DFT results

PBEsol run on HfTiNi2Si2 in Pmn21 finished: volume = 14 Å³/atom
MACE-MPA-0 (machine-learned potential) run on U2Ir2Sn in P4/mbm finished: volume = 21 Å³/atom
PBE0 run on orthorhombic ZnTeO3 in No. 62 finished: volume = 12 Å³/atom; vs measured: ZnTeO3 (Pbca): volume = 14.46 Å³/atom (diffraction)
r²SCAN+D3(BJ)-ATM run on tetragonal Sc2InAlN4 in No. 123 finished: volume = 11 Å³/atom
HSE12+SOC run on SrCaPt6Ga4 in P6/mmm finished: volume = 18 Å³/atom
r2SCAN run on monoclinic AlGa5PAs2Sb3 in No. 8 finished: volume = 25 Å³/atom
PET-OMAD-S+D3(BJ) (machine-learned potential) run on monoclinic Cs4Sn2BrCl3I4 in No. 12 finished: volume = 40 Å³/atom
r2SCAN run on AuSn5P4 in I4/mmm finished: volume = 22 Å³/atom
PET-MAD-S 1.6 (machine-learned potential) run on La5TlSe4 in I4/m finished: volume = 30 Å³/atom
HSE06 run on Pt6Al7InSi in P1 finished: volume = 16 Å³/atom
r2SCAN run on monoclinic Ta2MoW2CrN6 in No. 12 finished: volume = 10 Å³/atom
r2SCAN run on monoclinic MoPAs in No. 12 finished: volume = 16 Å³/atom